Computed values

Within PET-MAD-S 1.6 (machine-learned potential), ordered Cd0.5Hg0.5S (P3m1, No. 156) (uniaxially strained by -2% along [0001]) (remark: without LO-TO splitting) is found to have a highest zone-center phonon frequency of 288 cm⁻¹. ordered Zn1.5Mg1.5N2 (P2/m, No. 10) was studied in PET-OMat-S (machine-learned potential) (remark: without LO-TO splitting), where its highest zone-center phonon frequency equals 677 cm⁻¹. Within bond-order (force field), ordered Cd0.5Zn0.5Te (P-4m2, No. 115) (+2.4% (110) biaxial strain) (remark: without LO-TO splitting) is found to have a highest zone-center phonon frequency of 230 cm⁻¹. Within GGA-PBEsol, Ga2PN (P-4m2) (remark: without LO-TO splitting) is found to have a highest zone-center phonon frequency of 493 cm⁻¹. Within r2SCAN+D3(BJ), orthorhombic SiSe2 (Ibam) (+0.75% biaxial strain in the (001) plane) (remark: without LO-TO splitting) is found to have a highest zone-center phonon frequency of 508 cm⁻¹. In the lab, unstrained SiSe2 (bulk chain structure of edge-sharing tetrahedra, Ibam) shows a highest zone-centre phonon of 515 cm⁻¹ (Raman). Within GGA-PBEsol, B2 YZn (Pm-3m, No. 221) (remark: without LO-TO splitting) is found to have a highest zone-center phonon frequency of 145 cm⁻¹. Within GGA-PBEsol, rutile-type ZrO2 (P42/mnm) (+0.5% biaxial strain in the (001) plane) (remark: without LO-TO splitting) is found to have a highest zone-center phonon frequency of 760 cm⁻¹. Experimentally, unstrained ZrO2 (monoclinic, P21/c) has a highest zone-centre phonon of 753 cm⁻¹ (powder, Raman spectroscopy). Co3IrSi4 (R3, No. 146) was studied in MACE-MPA-0 (machine-learned potential) (remark: without LO-TO splitting), where its highest zone-center phonon frequency equals 414 cm⁻¹.